Simulation summary

Formula	Space group	Case	Method	Remark	Result	observed
CuNi	No. 141	-	DFT (PBEsol)	-	density of electronic states g(E) within roughly 0.2 eV on either side of the Fermi level 1.452 states/eV per atom; ⟨v_F⟩ 1.569 10⁵ m/s	-
Li3Tl	Fm-3m	neutral Li vacancy (next to 8 Li), 32-atom cell, Li-rich	r2SCAN meta-GGA	-	E_f 0.81 eV	-
Zn6S5Se	No. 5	-	HSE06 hybrid DFT	-	calculated bandgap energy 3.07 eV	-
Li3TaNb2Co3Al3	Cc	-	DFT (PBEsol)	-	compression modulus 137 GPa	-
GaRuMg	No. 38	-	r2SCAN meta-GGA	-	density of electronic states g(E) within roughly 0.2 eV on either side of the Fermi level 0.339 states/eV per atom	-
double perovskite La2LiSbO6(010) surface	-	5.7 Å thick	HSE06 hybrid DFT	-	average nearest-neighbor distance ⟨d_NN⟩ 2.005 Å; film thickness (nucleus to nucleus) 5.045 Å; minimum atomic pair distance r_min 1.915 Å	-
Al2Fe6B	No. 189	Al_Fe (q = 0) center (14-fold site), supercell size: 27 atoms, reference: pure elements	r2SCAN meta-GGA	-	E_f 0.30 eV	-
NiCo2TiSi2	No. 31	-	DFT-LDA	-	density of electronic states g(E) within roughly 0.4 eV on either side of the Fermi level 0.783 states/eV per atom	-
ordered LaAs0.5Sb0.5	No. 123	-	DFT (PBEsol)	-	min. optical phonon freq. at Γ (imag. as negative) 65.14 cm^-1	-
ZrHfCTe(11-20) surface	No. 164	8.7 Å thick	r2SCAN meta-GGA	-	density of electronic states g(E) within roughly 0.2 eV on either side of the Fermi level 0.571 states/eV per atom	-
Cu2ZrSi2(100) surface	No. 139	11.2 Å thick	r2SCAN meta-GGA	-	work function Φ 4.70 eV	-
SnPb4Te5(001) surface	No. 139	16.0 Å thick	HSE06 hybrid DFT	-	calculated bandgap energy 0.95 eV	Pb0.8Sn0.2Te (alloy, Fm-3m): band gap = 0.21 eV (300 K, p-type, electrolyte contact, near-surface region, capacitance-voltage extrapolation)
PtTiHfS6	No. 156	Hf_Pt (q = 0) center, supercell size: 36 atoms, reference: pure elements	SevenNet-0+D3(BJ) (machine-learned potential)	doubtful	E_f -2.91 eV	-
PdPt2Co(11-20) surface	No. 166	5.4 Å thick	HSE06 hybrid DFT	-	calculated bandgap energy 0.00 eV	-
V7TiO16	No. 1	-	HSE06 hybrid DFT	doubtful: it includes the strain energy of another functional's geometry	formation energy -2.66 eV per atom	-
TaLa2LiO6(11-20) surface	No. 148	8.5 Å thick	HSE06 hybrid DFT	doubtful: it includes the strain energy of another functional's geometry	surface energy per unit area 0.91 J/m2	-
K2HfZrO6	Cm	-	DFT (PBEsol)	-	transverse sound velocity v_t of the polycrystalline aggregate 2.942 km/s; Debye temperature Θ_D from the average sound velocity 405.2 K	-
RuWTi2(110) surface	No. 123	4.3 Å thick	r²SCAN+SOC	-	work function Φ 4.14 eV	-
Hg6CdSeTe6	No. 44	Tl_Hg center (site 1 of 3), substituted fraction x = 1/12	r2SCAN meta-GGA	-	cell parameter a 4.632 Å; b-axis length 32.40 Å; cell parameter along the c axis 6.539 Å; mean dopant-site bond length (CN = 4) 3.000 Å; ΔV/V (per-atom volumes) 1.531 %	-
In3Ga2Te5	C2/m	Hg substituting for Ga, 1 in 6	MACE-MPA-0 (machine-learned potential)	-	ΔE_sub 0.33 eV	-
GaTi3N(100) surface	No. 127	8.5 Å thick	DFT-LDA	-	calculated bandgap energy 0.00 eV	-
ordered Al0.25In0.5Ga0.25P0.75Sb0.25	No. 6	-	r2SCAN meta-GGA	-	isotropic aggregate V_P 5.142 km/s; transverse sound velocity v_t of the polycrystalline aggregate 2.897 km/s; Debye temperature Θ_D from the average sound velocity 327.8 K	-
CdAg2SiSe2Te2(110) surface	No. 42	12.1 Å thick	DFT (PBEsol)	doubtful: the cells may differ in a second way, such as a distortion that only some of them made, so their differences needn't come from the stated change	electron affinity 4.57 eV	-
W4IrRh3Ni16	P-43m	-	DFT (PBEsol)	-	density of electronic states g(E) within roughly 0.4 eV on either side of the Fermi level 1.042 states/eV per atom; alloy formation enthalpy from the F-43m parent compounds WRhNi4 and WIrNi4 0.415 meV per atom	-
AlZr2N(11-20) surface	No. 166	9.6 Å thick	optB88-vdW	doubtful: it includes the strain energy of another functional's geometry	surface energy per unit area 2.03 J/m2	-
AgGaS2 (silver gallium sulfide)	No. 31	-	r2SCAN meta-GGA	-	atomic volume 21.8 Å³/atom	AgGaS2 (I-42d): volume = 21.15 Å³/atom (diffraction)
IrRu5W2	No. 139	Pt_Ir center, substituted fraction x = 1/4	LAK	-	density of electronic states g(E) within roughly 0.4 eV on either side of the Fermi level 0.723 states/eV per atom	-
Al3LaSi	No. 107	Al_Si (q = 0) center, supercell of 25 atoms	r²SCAN+rVV10	-	density of electronic states g(E) within roughly 0.4 eV on either side of the Fermi level 0.416 states/eV per atom	-
CaS2O6	R3	-	rVV10	-	compression modulus 13 GPa	-
Al6CuAg	No. 225	Pt_Cu center, substituted fraction x = 1/4	DFT (PBEsol)	-	ΔE_sub -1.70 eV	-
TlSe-type InKS2(101) surface	-	12.6 Å thick	PBEsol+D3	-	ionization energy 4.56 eV	-
AlZn2BaGe	No. 107	V_Zn (q = 0) center, supercell size: 25 atoms, reference: pure elements	PET-MAD-S 1.6 (machine-learned potential)	-	E_f 0.91 eV	-